crystal  space group  theory  result  experiment
TaVBr<sub>6</sub>  P-31m  HSE06 hybrid DFT  max abs(m) in V atomic spheres 2.41 Bohr magnetons; max abs(m) in Ta atomic spheres 0.47 Bohr magnetons  -
LaCu<sub>3</sub>Ru<sub>4</sub>O<sub>12</sub>  Im-3  HSE06 hybrid DFT  max abs(m) in Ru atomic spheres 1.08 Bohr magnetons; max abs(m) in Cu atomic spheres 0.68 Bohr magnetons  -
Rb<sub>2</sub>F<sub>13</sub>  P-1  HSE06 hybrid DFT  max abs(m) in F atomic spheres 0.49 Bohr magnetons  -
LiFeAs<sub>2</sub>O<sub>7</sub>  C2  HSE06 hybrid DFT  max abs(m) in Fe atomic spheres 4.05 Bohr magnetons  ordered moment = 4.28 μB (for Fe, incommensurate spiral structure, neutron powder diffraction)
Co<sub>3</sub>TeO<sub>8</sub>  P1  HSE06 hybrid DFT  max abs(m) in O atomic spheres 0.55 Bohr magnetons; max abs(m) in Co atomic spheres 0.19 Bohr magnetons  -
CaLaMnFeO<sub>6</sub>  Pc  HSE06 hybrid DFT  max abs(m) in Fe atomic spheres 3.97 Bohr magnetons; max abs(m) in Mn atomic spheres 2.76 Bohr magnetons  -
RbNiCl3  P63/mmc  HSE06 hybrid DFT  max abs(m) in Ni atomic spheres 1.68 Bohr magnetons  ordered moment = 1.2 μB (for Ni, neutron diffraction)
YbPdO<sub>3</sub>  Cmcm  HSE06 hybrid DFT  max abs(m) in Yb atomic spheres 0.98 Bohr magnetons; max abs(m) in Pd atomic spheres 0.54 Bohr magnetons; max abs(m) in O atomic spheres 0.20 Bohr magnetons  -
La2CuNiO6  P-1  HSE06 hybrid DFT  max abs(m) in Cu atomic spheres 0.95 Bohr magnetons; max abs(m) in Ni atomic spheres 0.84 Bohr magnetons; max abs(m) in O atomic spheres 0.12 Bohr magnetons  -
InTiF<sub>4</sub>  C2/c  HSE06 hybrid DFT  max abs(m) in Ti atomic spheres 0.72 Bohr magnetons  -
TlMgVBr<sub>6</sub>  C2  HSE06 hybrid DFT  max abs(m) in V atomic spheres 1.84 Bohr magnetons  -
Ba<sub>7</sub>ZnBi<sub>2</sub>O<sub>2</sub>  I4/mmm  HSE06 hybrid DFT  max abs(m) in Zn atomic spheres 0.51 Bohr magnetons  -